Within DFT-LDA, trigonal Na2LiRhH6 (P-3m1, #164) is found to have a volume per atom of 11 Å³ per atom. Within GGA-PBEsol, CsRbAg2Br6 (P4/mmm) (P4/mmm order with 33% unlike pairs) is found to have a volume per atom of 30 Å³ per atom. MnCoBi3 (Cmmm) was studied in rev-vdW-DF2, where its volume per atom equals 23 Å³ per atom. Within MACE-MPA-0 (machine-learned potential), tetragonal Ir3Co4Rh (P4mm, #99) is found to have a volume per atom of 13 Å³ per atom. orthorhombic Nb3Ru6Ti2Al (Immm, #71) was studied in MACE-MPA-0 (machine-learned potential), where its volume per atom equals 15 Å³ per atom. trigonal CdS (P3m1, #156) was studied in PET-MAD-S 1.6 (machine-learned potential), where its volume per atom equals 25 Å³ per atom. Experimentally, CdS (F-43m) has a volume of 24.81 Å³/atom (diffraction). Within r²SCAN, rhombohedral Cd2BO3F (R-3c, #167) is found to have a volume per atom of 21 Å³ per atom. Within GGA-PBEsol, BaPd2 (P6/mmm) is found to have a volume per atom of 25 Å³ per atom.